Calculated properties

tetragonal BaTiO3 (P4mm) by PBEsol => lowest optical phonon frequency at Γ (imaginary shown as negative) -107.3 1/cm, ε_∞ (isotropic average) 6.280, orientationally averaged refractive index in the long-wavelength limit 2.506, birefringence (n_e − n_o) -0.134 [measured: electronic permittivity = 5.76 (approximate, square of visible refractive index 2.4), refractive index = 2.365 (at 546 nm), size of the birefringence = 0.097 (single crystal, at 450 nm)]
Li2PdGa (F-43m) by WC => Fermi-level density of states 0.371 states/eV per atom, Fermi velocity averaged over the Fermi surface 8.413 10⁵ m/s
CPb3 (P-4m2) by PBEsol => cell parameter a 3.563 Å, c 8.472 Å, crystal density 9.784 g/cc, average distance from each atom to its closest neighbor 2.537 Å, distance from carbon to the closest atom in its first coordination shell 2.267 Å, longest center-to-vertex distance in the C coordination polyhedron 2.267 Å
cupric oxide (#131), on the lattice of AgO by WC => electronic density of states near the Fermi level (within about 0.2 eV) 0.624 states/eV per atom, Fermi velocity averaged over the Fermi surface 2.729 10⁵ m/s
KBiZr₂O₆ (#12), +1.5% biaxial strain in the (010) plane, other dimensions held by PBE => average distance from each atom to its closest neighbor 2.129 Å, distance from oxygen to the closest atom in its first coordination shell 1.917 Å, longest center-to-vertex distance in the O coordination polyhedron 2.113 Å
Au₂Al₂Se₃Te (#5) by mBJ (remark: doubtful) => orientationally averaged effective hole mass (harmonic average) 0.814 mₑ
ZnAl2S4 (I-4) by r2SCAN => formation energy from the elements -1.21 eV per atom
GST (#8) by r2SCAN => cell parameter a 13.57 Å, b-axis lattice constant 6.065 Å, c 9.589 Å, crystal density 5.949 g/cc, average distance from each atom to its closest neighbor 2.815 Å, β (conventional cell) 133.4 deg [measured: Ge2Sb2Te5 (trigonal, P-3m1): density = 6.441 g/cm³ (X-ray density)]
La2CrNiO6 (Fm-3m) by r2SCAN => volume 11.5 Å^3/atom
t-tellurium, +3.6% uniaxial strain along [0001] by PBE+D3(BJ) => volume 32.2 Å^3/atom [measured: unstrained Te (P3221): volume = 33.77 Å³/atom (diffraction)]
τ-MnAl (P4/mmm), on the lattice of MnGa by PBEsol => total magnetic moment per atom 1.19 Bohr magnetons per atom
CoNi (#123), +1.5% biaxial strain in the (001) plane by r2SCAN => calculated E_g 0.00 eV
BaSrTi2O6 (P4/mmm) by PBEsol => cell parameter a 5.566 Å, c 3.931 Å, crystal density 5.680 g/cc, average distance from each atom to its closest neighbor 2.128 Å
tungsten digermanide (#139), +0.75% uniaxial strain along [001] by MACE-MPA-0 (machine-learned potential) => volume 15.6 Å^3/atom
L10 TiGa (P4/mmm) by PBEsol => electronic density of states near the Fermi level (within about 0.2 eV) 0.702 states/eV per atom, Fermi velocity averaged over the Fermi surface 4.234 10⁵ m/s
InScN₂ (#156) by PET-OMat-S (machine-learned potential) => volume 15.3 Å^3/atom
zinc indium selenide (#82), +1.5% biaxial strain in the (001) plane by PBEsol (remark: without LO-TO splitting) => highest phonon wavenumber at q = 0 (without LO–TO splitting) 210 1/cm
TiSiC2 (R3m) by MACE-MPA-0 (machine-learned potential) => compression modulus 158 GPa
LiNa₂CuSe₂ (#187), -0.5% biaxial strain in the (0001) plane by PBEsol => strain-induced change in total energy 0.415 meV/atom, avg. in-plane stress (+ = tension) -0.634 GPa
NiPdGeSi (#6) by r2SCAN => volume 14.0 Å^3/atom
Ta₃Nb₂C₅ (#12), +2.4% biaxial strain in the (010) plane, other dimensions held by PET-OMat-S (machine-learned potential) => strain-induced change in total energy 26.86 meV/atom, avg. in-plane stress (+ = tension) 15.14 GPa
RuIrGeSi (#99), +1% biaxial strain in the (001) plane, other dimensions held by PBEsol => lowest optical phonon frequency at Γ (imaginary shown as negative) 44.98 1/cm
NbMoCN (#156) by LAK (remark: doubtful: it includes the strain energy of another functional's geometry) => formation energy from the elements -0.55 eV per atom
Si₄C₃Ge (#156) by rev-vdW-DF2 => cell parameter a 3.046 Å, c 13.33 Å, crystal density 3.427 g/cc, average distance from each atom to its closest neighbor 1.956 Å